| Crystal | Symmetry | System | Method | Remark | Result | measured |
|---|---|---|---|---|---|---|
| In5N4P | R3m | - | r2SCAN meta-GGA | - | atomic volume 17 Å3/atom | - |
| In3GaAs2Sb2 | Pmm2 | - | AM05 | doubtful: it includes the strain energy of another functional's geometry | formation enthalpy -0.1 eV per atom | - |
| Y2Zn6Sn | P-3m1 | - | PET-MAD-S 1.6 (machine-learned potential) | - | atomic volume 19 Å3/atom | - |
| CuMnPd₂ | Fm3̄m | - | DFT-LDA | - | atomic volume 13 Å3/atom | - |
| BrCdClO₂Sr₂ | I4mm | - | DFT (PBEsol) | - | elastic tensor component C13 27.15 GPa; elastic tensor component C33 74.28 GPa; elastic tensor component C44 13.41 GPa; polycrystalline Poisson's ratio ν (Hill average) 0.321; polycrystalline longitudinal sound velocity 4.259 km s⁻¹; v_t (polycrystal) 2.189 km s⁻¹ | - |
| In₂O₃ | Pnma | - | HSE06 hybrid DFT | doubtful: it includes the strain energy of another functional's geometry | formation enthalpy -1.4 eV per atom | In2O3 (Ia-3): formation enthalpy = -221.3 kcal/mol, or -1.919 eV/atom (298 K) |
| Hf4VS6Se4 | P3m1 | - | optB88-vdW | - | calculated E_gap 0.0 eV | - |
| GeP₈Si₅ | R3̄m | - | HSE06 hybrid DFT | - | bulk modulus B_0 112 GPa | - |
| Ta2NbC2 | C2/c | - | WC | - | DOS near E_F (about ±0.2 eV) 0.373 states/eV per atom | - |
| CaF₄Hg | P4/mmm | - | DFT (PBEsol) | - | atomic volume 14 Å3/atom | - |
| rock-salt BaO | Fm-3m | +1% biaxial strain in the (001) plane | r2SCAN meta-GGA | doubtful: two programs disagree under PBEsol; without LO-TO splitting | highest Γ-point phonon frequency 128 1/cm | unstrained BaO (Fm-3m): highest zone-centre phonon = 146 cm⁻¹ (infrared TO mode) |
| LaYBiTe | Cm | - | SOGGA | - | DOS near E_F (about ±0.4 eV) 0.462 states/eV per atom | - |
| MoPdZn2 | P4/mmm | on the lattice of NbPdZn2 | DFT (PBEsol) | doubtful: it relaxed to a cell whose proportions differ from the given one's by over 8% | calculated E_gap 0.0 eV | - |
| NbSiZr | Ima2 | - | PET-MAD-S 1.6 (machine-learned potential) | - | lowest optical-branch frequency at the BZ center (negative for an imaginary mode) 143.9 1/cm | - |
| CoPt2Ni | P4/mmm | - | DFT (PBEsol) | - | a-axis length 3.790 Å; c-axis lattice parameter 3.597 Å; density 16.32 g cm⁻³; nearest-neighbor distance averaged over all atoms 2.612 Å | - |
| As₈Ga₅In₃ | P3m1 | - | r2SCAN meta-GGA | without LO-TO splitting | highest Γ-point phonon frequency 275 1/cm | - |
| W2MoC3 | Cm | - | optPBE-vdW | - | atomic volume 11 Å3/atom | - |
| Al₃CCo₈ | P422 | - | r2SCAN meta-GGA | without LO-TO splitting | highest Γ-point phonon frequency 593 1/cm | - |
| Al₂O₆SnSr | R3̄ | - | DFT (PBEsol) | - | static dielectric constant 9 | - |
| zincblende GeSi | - | under an applied pressure of 1.5 GPa | DFT (PBEsol) | - | atomic volume 21 Å3/atom | - |
| Cs5RbCl2Br4 | C2/m | - | r2SCAN meta-GGA | - | effective mass of electrons 0.40 m_e | - |
| Hg4MgS5 | R-3m | - | r2SCAN meta-GGA | without LO-TO splitting | highest Γ-point phonon frequency 265 1/cm | - |
| ZrAgIn | P63/mmc | - | HSE06 hybrid DFT | without LO-TO splitting | highest Γ-point phonon frequency 202 1/cm | - |
| CdNiRhSn | F4̄3m | - | HISS | - | calculated E_gap 0.0 eV | - |